First-principles data

HSE06 predicts that a sheet of PtSe2 has an electron affinity of 4.24 eV. PBE0@PBE predicts that a nanosheet of ZrHf3Se8 has an electron affinity of 4.32 eV. HSE06@PBE gives a (11-20)-oriented germanium(II) sulfide surface [No. 160] (t_film = 7.5 Å) an electron affinity of 3.77 eV. In experiments on GeS (Pnma), the electron affinity is 4.11 eV (photoemission ionisation energy minus band gap). HSEsol predicts that a nanosheet of diarsenic triselenide has an electron affinity of 4.28 eV. PBEsol gives a (1 1 0)-oriented SiCO4 surface [No. 20] (t_film = 13.3 Å) an electron affinity of 5.62 eV. PBE+D3(BJ) gives a nanosheet of LiO4I [No. 88] (2 ML) an electron affinity of 6.41 eV. vdW-DF-C09 gives a nanosheet of indium(II) sulfide [No. 194] (2 ML) an electron affinity of 4.64 eV. WC predicts that a thin film exposing the (001) face of lead monoselenide (about 9 Å thick, with magnesium in place of the outermost lead) has an electron affinity of 4.69 eV. revPBE+D3(BJ) predicts that a sheet of In3Ga3Se4Te2 [Cm] (1 layer) (remark: doubtful) has an electron affinity of 3.95 eV. LDA gives a (1 1 0)-oriented magnesium metavanadate surface [No. 12] (t_film = 9.8 Å) an electron affinity of 5.20 eV. r2SCAN gives a (0 1 0)-oriented orthorhombic calcium dichloride surface [No. 58] (t_film = 12.8 Å) an electron affinity of 2.22 eV. rev-vdW-DF2 gives a sheet of GeSb2SeTe3 [R3m] (1 layer) (remark: doubtful) an electron affinity of 5.11 eV.